Computed values

When NbIrPb [F-43m] is calculated with LDA, the softest optical mode frequency at q = 0 (negative if unstable) is 159.4 cm^-1.
We ran GGA-PBEsol on PdSbAs [Pmn21] and found that its softest optical mode frequency at q = 0 (negative if unstable) is 78.70 cm^-1.
We ran PET-OMat-S+D3(BJ) (machine-learned potential) on Sb3InSe2S2Te2 [Cm] and found that its softest optical mode frequency at q = 0 (negative if unstable) is 36.20 cm^-1.
When CsY2TlSe4 [P-6m2] is calculated with r²SCAN, the softest optical mode frequency at q = 0 (negative if unstable) is 35.52 cm^-1, the one-third of the trace of the high-frequency dielectric tensor is 5.929, the direction-averaged n(0) is 2.435 and the birefringence n_∥ − n_⊥ relative to the optic axis is -0.075.
We ran r²SCAN on Cu2Co [P-3m1] and found that its magnetic moment is 0.6 μ_B/atom.
We ran PET-OMAD-S (machine-learned potential) on Ca4MgTe5 [R-3m] and found that its softest optical mode frequency at q = 0 (negative if unstable) is 45.11 cm^-1.
When Sn4SSe2Te [R3m] is calculated with PET-MAD-S 1.6 (machine-learned potential) (remark: without LO-TO splitting), the ω_max(Γ) is 204 cm^-1.
When LuGe2TaO8 [I-4] is calculated with r²SCAN, the cell volume per atom is 10 Å3/atom.
When SnPb2CGe2 [I-4m2] (+5.4% [001]/[110] shear strain) is calculated with PBEsol+D3(BJ), the density of electronic states g(E) within roughly 0.2 eV on either side of the Fermi level is 0.279 states/eV per atom.
We ran GGA-PBEsol on CaAl2B2O7 [R32] and found that its softest optical mode frequency at q = 0 (negative if unstable) is 36.11 cm^-1, its one-third of the trace of the high-frequency dielectric tensor is 2.525, its mean phonon thermal conductivity κ_ph at a temperature of 300 K is 3.983 W m⁻¹ K⁻¹, its in-plane (⊥ c) lattice thermal conductivity at 300 K is 4.306 W m⁻¹ K⁻¹, its lattice thermal conductivity κ_L along c at 300 K is 3.338 W m⁻¹ K⁻¹ and its average κ_L at 300 K (isotopically pure) is 3.992 W m⁻¹ K⁻¹.
We ran PET-OMAD-S (machine-learned potential) on PdTe2 [P-3m1] and found that its B_0 is 76 GPa. In the lab, PdTe2 (P-3m1) shows a bulk modulus of 102 GPa (trigonal CdI2 type, high-pressure X-ray diffraction).
When Si3C [P3m1] (at 6 GPa) is calculated with LDA, the density of electronic states g(E) within roughly 0.4 eV on either side of the Fermi level is 0.210 states/eV per atom.
We ran HISS on ZrCoZn [Cmcm] (-1.6% uniaxial strain along [001]) and found that its cell volume per atom is 15 Å3/atom.
When TiNbVW [F-43m] (3 GPa) is calculated with GGA-PBEsol, the density of electronic states g(E) within roughly 0.2 eV on either side of the Fermi level is 1.597 states/eV per atom and the mean magnitude of the group velocity on the Fermi surface is 3.985 10⁵ m/s.
We ran r²SCAN on zircon ScVO4 (6 GPa) and found that its cell volume per atom is 11 Å3/atom. When ScVO4 (I41/amd) at ambient pressure is measured, the volume is 11.72 Å³/atom (diffraction).
When Hg3Zn2Te5 [R3m] is calculated with r²SCAN (remark: doubtful), the mean phonon thermal conductivity κ_ph at a temperature of 300 K is 1.005 W m⁻¹ K⁻¹, the lattice thermal conductivity κ_L along c at 300 K is 0.572 W m⁻¹ K⁻¹ and the average κ_L at 300 K (isotopically pure) is 1.014 W m⁻¹ K⁻¹.
We ran PBEsol+D3 on Bi2O2Te [I4/mmm] ((110) biaxial strain, ε_∥ = +1.6%, ε_⊥ = 0) and found that its density of electronic states g(E) within roughly 0.2 eV on either side of the Fermi level is 0.078 states/eV per atom.
We ran HSEsol on V6MoW3 [Amm2] and found that its calculated E_gap is 0.0 eV.
We ran rVV10 on TiCl3 [R-3] (at 3 GPa) (remark: without LO-TO splitting) and found that its ω_max(Γ) is 368 cm^-1.
When Rb3InH6 [Fm-3m] (on the lattice of Rb3RhH6) is calculated with r²SCAN, the nearest-neighbor distance averaged over all atoms is 2.190 Å and the mean bond length between the In site and its 6 nearest neighbours is 1.897 Å.
When NiGeO3 [R3c] (cell parameters taken from NiSnO3) is calculated with r²SCAN, the maximum local spin moment is 1.698 Bohr magnetons.
We ran r²SCAN on BaMn2Bi2 [I4/mmm] (0.5 GPa) (remark: without LO-TO splitting) and found that its ω_max(Γ) is 186 cm^-1.
When TiAuAl [F-43m] is calculated with rev-vdW-DF2, the cell volume per atom is 19 Å3/atom.
We ran r2SCAN+D3(BJ)-ATM on TaNbAu10 [C2/m] and found that its cell volume per atom is 17 Å3/atom.
We ran HSE on InGa4P2As3 [R3m] ((0001) biaxial strain, ε_∥ = +2.4%, ε_⊥ = 0) and found that its calculated E_gap is 1.0 eV.
When AgSnBr3 [P1] (cell parameters taken from AgSnCl3) is calculated with GGA-PBEsol, the one-third of the trace of the high-frequency dielectric tensor is 5.612 and the direction-averaged n(0) is 2.369.
We ran HSE12 on V4RhAu3 [I4/mmm] (cell parameters taken from Ta4RhAu3) and found that its spin polarization near the Fermi level is -41.43 % and its maximum local spin moment is 2.434 Bohr magnetons.
When Ag2HgSnS3Se [Cm] (uniaxial strain ∥ [010]: +1%) is calculated with GGA-PBEsol, the calculated E_gap is 0.0 eV.
When InBNP [Pmc21] is calculated with GGA-PBEsol, the density of electronic states g(E) within roughly 0.2 eV on either side of the Fermi level is 0.104 states/eV per atom.
When Zn2SSe [P3m1] (uniaxial strain ∥ [0001]: +2.25%) is calculated with AM05, the cell volume per atom is 22 Å3/atom.
We ran r²SCAN on In2GaAlAs4 [P-4m2] and found that its E_form is -0.4 eV atom⁻¹.
When Cd8S2Te3Se3 [P1] is calculated with LDA (remark: doubtful: it includes the strain energy of another functional's geometry), the E_form is -0.5 eV atom⁻¹.